The (112̄0) facet of MnFeTe₂ (manganese iron telluride) in P3̄m1, No. 164 (4.1 Å film) was studied in DFT-PBEsol, where its mean nearest-neighbour (NN) spacing equals 2.590 Å, its film thickness measured between the outermost atomic centers equals 2.889 Å and its minimum atomic pair distance r_min equals 2.585 Å.
Within DFT-PBE, the (010) facet of YAl₃N₄ (yttrium aluminum nitride) in Cm, No. 8 (8.2 Å film) is found to have a mean nearest-neighbour (NN) spacing of 1.903 Å, a film thickness measured between the outermost atomic centers of 7.299 Å and a minimum atomic pair distance r_min of 1.806 Å.
Within PBE+rVV10L, a thin (100)-oriented layer of PdNi₅ intermetallic (about 8 Å thick ({110} on the underlying cubic axes), with Pt for the outermost Ni) is found to have a magnetization M of 0.47 μB per atom.
WMoGeSi₃ in P4mm, No. 99 was studied in DFT-PBEsol, where its unit-cell parameter a equals 3.223 Å and its c-axis lattice parameter equals 7.919 Å.
Y2Sc2InN5 in I4mm was studied in DFT-PBE (remark: doubtful: the gap is so narrow that the bands may be inverted), where its hole effective mass mh* harmonically averaged over directions equals 0.383 m₀.
Within DFT-PBE, the (100) Si₂CN₄ surface in Aea2, No. 41 (8.3 Å film) is found to have a calculated band gap Eg of 3.63 eV.
CdZnSe₂ (cadmium zinc selenide) in P3m1, No. 156 was studied in DFT-PBEsol, where its calculated minimum direct energy gap equals 0.627 eV. Measurements on CdZnSe2 (alloy, F-43m) find a band gap of 2.1 eV (experimental value quoted from Adachi's 2009 compilation).
Within PET-OMAD-S (machine-learned potential), the (11-20) surface of AgCu2Sn in P-6m2 (8.1 Å film) (remark: doubtful: the cells may differ in a second way, such as a distortion that only some of them made, so their differences needn't come from the stated change) is found to have a surface energy of 0.90 J/m².
The point defect Siᵢ (q = 0) in SnSi₃ (tin silicide) in P4̄m2, No. 115 (32-atom cell) was studied in DFT-PBE (remark: doubtful), where its total magnetic moment per cell equals 0.402 μB and its maximum local spin moment equals 0.092 μB.
Within DFT-PBEsol, the point defect Mg_{Al} in Al₂AsSb in P4̄m2, No. 115 (1 in 16) is found to have a calculated max. energy gap near EF of 0.529 eV and a calculated ε(lowest unoccupied) − ε(highest occupied) of 0.000 eV.
Within DFT-PBEsol, MgSc2S4 in Fd-3m is found to have an electron effective mass m* of 0.51 m₀.
The point defect Ga_{W} in a sheet of WMoS₄ (tungsten molybdenum sulfide) (25% Ga) was studied in DFT-PBE, where its work function Φ equals 5.59 eV.
Within PBE+D3(BJ), a 2D slab of W₂MoS₄Se₂ in Cm, No. 8 (1 layer) is found to have a mean nearest-neighbour (NN) spacing of 2.433 Å, a vertical height h between the lowest and highest atoms of 3.322 Å, a unit-cell parameter a of 3.199 Å and a lattice parameter b of 16.61 Å.
Within SevenNet-0 (machine-learned potential), the point defect Ga_{Si} (site 2 of 2) in GeSi₅N₈ in I4̄, No. 82 (1 in 10) is found to have a ΔE_sub of 2.44 eV.
Mo₄S₅Te₃ in P3m1, No. 156 was studied in HSEsol, where its calculated ε(lowest unoccupied) − ε(highest occupied) equals 0.144 eV.
Within DFT-r2SCAN, the (101) facet of MoCo intermetallic in P4/mmm, No. 123 (4.3 Å film) is found to have a density of states within about 0.2 eV of the Fermi energy of 1.230 states/eV per atom.